Ca2GeO4 in No. 227 by DFT-HSE06 → computed bandgap energy 4.15 eV
BaAg3F6 in Cmmm by DFT-r2SCAN → computed bandgap energy 0.09 eV
monoclinic Cu2SiS3 by DFT-HSE06 → computed bandgap energy 2.46 eV; vs expt.: band gap 2.56 eV (powder)
RbSm2CuSe4 in Cmcm by DFT-HSE06 (remark: 4f levels left out) → computed bandgap energy 1.64 eV
tetragonal SiS2 by DFT-HSE06 → computed bandgap energy 4.20 eV
Ga8InCd16Ag7S32 in No. 8 by r²SCANh → computed bandgap energy 1.40 eV
KNa2CuO2 in I4mm by DFT-r2SCAN → computed bandgap energy 2.01 eV
AlCdSbTe in No. 160 by DFT-HSE06 → computed bandgap energy 1.70 eV
Ba3Y2O6 in I4/mmm by DFT-HSE06 → computed bandgap energy 4.03 eV
PtLi3 in No. 225 by DFT-r2SCAN → computed bandgap energy 0.00 eV
huntite-type TbAl3B4O12 by DFT-HSE06 (remark: 4f levels left out) → computed bandgap energy 7.43 eV
baddeleyite-type TaON by DFT-HSE06 → computed bandgap energy 3.13 eV; vs expt.: band gap 2.5 eV (approximate value)
Co2Tm3Si3 in No. 63 by DFT-r2SCAN (remark: 4f levels left out) → computed bandgap energy 0.00 eV
BiF3 in No. 62 by an optimally tuned hybrid with spin-orbit coupling → computed bandgap energy 6.78 eV
TiHf7O16 in No. 1 by DFT-HSE06 → computed bandgap energy 4.73 eV
In4GeSe4 in No. 205 by DFT-HSE06 → computed bandgap energy 1.52 eV
laihunite (Fe3Si2O8) by r²SCANh → computed bandgap energy 1.01 eV
kesterite ZnCu2SiTe4 by DD-r²SCANH with spin-orbit coupling → computed bandgap energy 1.02 eV; vs expt.: ZnCu2SiTe4 (tetragonal, I-42m): band gap 1.47 eV
ScS2 in C2/m by DFT-HSE06 → computed bandgap energy 2.39 eV
AlScO3 perovskite by DFT-HSE06 → computed bandgap energy 6.58 eV
CdPd2Cs2 in No. 166 by r²SCAN+rVV10 → computed bandgap energy 0.00 eV
BaPb2O2Te in P21/m by r²SCAN+rVV10 → computed bandgap energy 1.83 eV
InAsSe3 in No. 36 by DFT-HSE06 → computed bandgap energy 1.22 eV
wurtzite-stannite HgCu2SiS4 by DD-r²SCANH with spin-orbit coupling → computed bandgap energy 1.58 eV